First-principles data

| Formula | Symmetry | Case | measured | Method | Remark | Result |
|---|---|---|---|---|---|---|
| BiSbSe2Te | R3m | ε_biax = -1.2% in the (0001) plane | - | LDA | - | cell volume per atom 27.8 A^3/atom |
| 3C-SiC | F-43m | at 10 GPa | SiC (3C, F-43m) at ambient pressure: static permittivity = 9.7 (298 K) | PW91 | - | static dielectric constant ε0 10.1 |
| Sn | Imma | -4.5% biaxial strain in (001), no Poisson relaxation | - | PET-OMAD-S (machine-learned potential) | doubtful | strain energy per atom 52.77 meV/atom; avg. in-plane stress (+ = tension) -7.906 GPa |
| SiO2 | Ima2 | +2.25% biaxial strain in (100), no Poisson relaxation | SiO2 (amorphous): electron mass = 0.5 m_e (film, tunnelling effective mass, thermally grown thin oxide, Fowler-Nordheim tunnelling) | PBE | - | electron effective mass m* 1.20 m_0 |
| cubic NaTaO3 | - | ε_biax = +3% in the (001) plane | - | LDA | - | strain energy per atom 33.52 meV/atom; avg. in-plane stress (+ = tension) 14.10 GPa |
| CaHfO2S | P4/mmm | P = 3 GPa | - | r2SCAN | - | calculated direct gap Eg,dir 3.267 eV |
| B2NAs | Cmm2 | lattice fixed to that of B2NP | - | PBE+D3(BJ) | - | avg. NN distance rNN 1.544 angstrom; ⟨d⟩ from the As site to its 3 NNs 1.841 angstrom |
| TiS | P6_3/mmc | ε_biax = +0.75% in the (0001) plane | unstrained TiS (P63/mmc): volume = 15.18 Å³/atom (diffraction) | PBE | - | cell volume per atom 15.0 A^3/atom |